DFT (PBE) run on tetragonal WNbSi4(001) surface (I41/amd), 8.0 Å film finished: work function = 4.3 eV
RPBE run on trigonal MoNbAs2(10-10) surface (P-3m1), 5.8 Å film finished: work function = 4.5 eV
DFT (PBE) run on rhombohedral PdAu(11-20) surface (R-3m), 7.0 Å film finished: work function = 4.9 eV
optB88-vdW run on 1T-TaSe2 (P-3m1), sheet, 3 layers finished: work function = 4.8 eV [expt.: TaSe2 (P63/mmc): work function = 5.5 eV (film, 4 layers, in-situ ultraviolet photoemission)]
r2SCAN meta-GGA run on PbPTe3, P-site S (S_P) in a sheet, 1 in 6 finished: work function = 4.5 eV
DFT (PBEsol) run on NaCl-type ScBi(001) surface, 18.0 Å film finished: work function = 4.2 eV
PBE+D3(BJ) run on VSn3S8 (P-3m1), sheet, 1 layer (remark: doubtful: the cell's symmetry or starting geometry may have kept it from a lower structure) finished: work function = 6.3 eV
DFT (PBE) run on Ta2NbSi6 (C222), (001) surface, 19.7 Å film finished: work function = 4.3 eV
PW91 run on monoclinic BaPSe3(010) surface (P21/c), 4.1 Å film finished: work function = 4.4 eV
r2SCAN+D4+SOC run on tetragonal Sr2Cu6P5(101) surface (I4/mmm), 12.2 Å film finished: work function = 4.0 eV
DFT (PBE) run on hexagonal TaSiC2(10-10) surface (P63mc), 8.3 Å film finished: work function = 4.0 eV
DFT (PBE) run on SrLaI4, thin film exposing the (001) face, about 9 Å thick, with P for the outermost I finished: work function = 4.3 eV
DFT (PBE) run on orthorhombic Nb2WRuN3(100) surface (Imm2), 10.5 Å film finished: work function = 3.7 eV
DFT-LDA run on rock-salt TiN(001) surface (Fm-3m), 4.2 Å film finished: work function = 3.1 eV [expt.: TiN (Fm-3m): work function = 4.6 eV]
DFT-LDA run on hexagonal NbSe2 (P63/mmc), 2D sheet, 4 layers finished: work function = 5.8 eV [expt.: NbSe2 (P63/mmc): work function = 5.9 eV]
DFT-LDA run on KHg2, thin film exposing the (110) face, about 11 Å thick, with In for the outermost Hg finished: work function = 3.3 eV